Calculated properties

With DFT-PBEsol, we obtain for ordered In0.5Ga0.5Sb (P3m1) a lattice constant a of 4.472 angstrom and a cell length c of 21.91 angstrom. With DFT-PBE, we obtain for Nb replacing W (Nb_W) in WO3 (Im-3) (25% Nb) a lattice constant a of 7.725 angstrom, a mean dopant–neighbour distance over the 6 closest atoms of 1.971 angstrom and a relative change in volume per atom of 2.239 %. Calculations on L12-ordered Fe3Pt with DFT-PBE yield a lattice constant a of 3.732 angstrom. Experiment gives it a = 3.72 Å. Calculations on GaAl5N6 (P3m1) with DFT-PBEsol yield a lattice constant a of 3.124 angstrom and a cell length c of 15.06 angstrom. Calculations on Cu replacing Pd (Cu_Pd) (next to 3 Ni and 9 Pd) in NiPd (P-3m1) (16.7% Cu) with DFT-PBE yield a lattice constant a of 2.661 angstrom, a cell length c of 12.76 angstrom, a mean dopant–neighbour distance over the 12 closest atoms of 2.628 angstrom and a relative change in volume per atom of -2.133 %. Calculations on In substituting for Cd in Zn3CdSe4 (P-43m) (1 in 4) with DFT-PBE yield a lattice constant a of 5.887 angstrom, a mean dopant–neighbour distance over the 4 closest atoms of 2.672 angstrom and a relative change in volume per atom of 1.572 %. Calculations on CdHgSSe (P3m1) with DFT-r2SCAN yield a lattice constant a of 4.275 angstrom and a cell length c of 6.967 angstrom. Calculations on ZnZrO3 (R3c) with DFT-PBEsol yield a lattice constant a of 5.293 angstrom, a cell length c of 14.36 angstrom, a mass per unit volume of 5.851 g/cc, a mean nearest-neighbour (NN) spacing of 2.012 angstrom and a shortest nearest-neighbor distance of 2.002 angstrom. Calculations on Al replacing Si (Al_Si) (3-fold site) in WRuSi (P31m) (1 in 9) with DFT-r2SCAN yield a lattice constant a of 6.219 angstrom, a cell length c of 3.762 angstrom, a mean dopant–neighbour distance over the 3 closest atoms of 2.412 angstrom and a relative change in volume per atom of 0.475 %. With DFT-PBEsol, we obtain for N replacing O (N_O) (site 3 of 3) in Al4CO4 (Cmc2_1) (1 in 16) a lattice constant a of 5.784 angstrom, a unit-cell parameter b of 8.615 angstrom, a cell length c of 9.069 angstrom, a mean dopant–neighbour distance over the 3 closest atoms of 1.883 angstrom and a relative change in volume per atom of 0.543 %. Calculations on YScGaN3 (P3m1) with DFT-PBEsol yield a lattice constant a of 3.231 angstrom and a cell length c of 7.685 angstrom. Calculations on CrNbSe4 (P2/m) with rev-vdW-DF2 yield a lattice constant a of 5.919 angstrom, a unit-cell parameter b of 3.479 angstrom, a cell length c of 6.148 angstrom, a mass per unit volume of 6.043 g/cc, a mean nearest-neighbour (NN) spacing of 2.519 angstrom and an angle β between the conventional lattice vectors a and c of 90.44 deg. Calculations on Ga replacing Ge (Ga_Ge) (site 3 of 4) in Ge4Si3C (P3m1) (1 in 16) with DFT-r2SCAN yield a lattice constant a of 3.734 angstrom, a cell length c of 12.49 angstrom, a mean dopant–neighbour distance over the 4 closest atoms of 2.329 angstrom and a relative change in volume per atom of -0.134 %. With DFT-r2SCAN, we obtain for In3AlP3As (P3m1) a lattice constant a of 4.121 angstrom and a cell length c of 13.59 angstrom. Calculations on ZrNi2 (Fd-3m) with DFT-PBE yield a lattice constant a of 6.970 angstrom. Measurements on it find a = 6.915 Å (C15). With DFT-PBEsol, we obtain for Mg replacing Sc (Mg_Sc) (site 3 of 3) in Sc5AlN6 (P2/m) (10% Mg) a lattice constant a of 5.408 angstrom, a unit-cell parameter b of 3.112 angstrom, a cell length c of 7.630 angstrom, a mean dopant–neighbour distance over the 6 closest atoms of 2.266 angstrom and a relative change in volume per atom of -0.439 %. Calculations on cementite-type Pd3P with DFT-PBEsol yield a lattice constant a of 6.011 angstrom, a unit-cell parameter b of 7.388 angstrom, a cell length c of 5.141 angstrom, a mass per unit volume of 10.19 g/cc, a mean nearest-neighbour (NN) spacing of 2.316 angstrom and a shortest nearest-neighbor distance of 2.304 angstrom. In the lab, it shows a = 5.971, b = 7.445, c = 5.166 Å (diffraction, on the paper's own axes) and a density of 10.275 g/cm³ (x-ray). Calculations on P replacing S (P_S) in orthorhombic SiS2 (1 in 24) with PBE+D3(BJ) yield a lattice constant a of 5.274 angstrom, a unit-cell parameter b of 9.706 angstrom, a cell length c of 5.526 angstrom, a mean dopant–neighbour distance over the 2 closest atoms of 2.236 angstrom and a relative change in volume per atom of -0.410 %. Calculations on CeO2 (I4_1/amd) with DFT-PBE yield a lattice constant a of 4.318 angstrom, a cell length c of 11.78 angstrom, a mass per unit volume of 5.206 g/cc, a mean nearest-neighbour (NN) spacing of 2.250 angstrom and a shortest nearest-neighbor distance of 2.250 angstrom. Experiment gives CeO2 (Fm-3m) a density of 7.3 g/cm³ (given as specific gravity). With DFT-PBEsol, we obtain for CuCrS2 (R3m) a lattice constant a of 3.461 angstrom, a cell length c of 18.11 angstrom, a mass per unit volume of 4.764 g/cc, a mean nearest-neighbour (NN) spacing of 2.257 angstrom and a shortest nearest-neighbor distance of 2.176 angstrom. In the lab, it shows a = 3.492, c = 18.87 Å. With PBE+D3(BJ), we obtain for Se replacing I (Se_I) in CdHgBr2I2 (P-4m2) (1 in 8) a lattice constant a of 4.287 angstrom, a cell length c of 11.74 angstrom, a mean dopant–neighbour distance over the 2 closest atoms of 2.613 angstrom and a relative change in volume per atom of -1.826 %. Calculations on FeCo5 (P-6m2) with DFT-PBEsol yield a lattice constant a of 2.454 angstrom and a cell length c of 12.04 angstrom. With DFT-PBE, we obtain for SrHfRu2Ge2 (Pmn2_1) a lattice constant a of 4.427 angstrom, a unit-cell parameter b of 7.390 angstrom, a cell length c of 7.121 angstrom, a mass per unit volume of 8.747 g/cc, a mean nearest-neighbour (NN) spacing of 2.610 angstrom and a shortest nearest-neighbor distance of 2.494 angstrom. With DFT-PBEsol, we obtain for HfTa2NbN4 (P-6m2) a lattice constant a of 2.983 angstrom and a cell length c of 11.04 angstrom.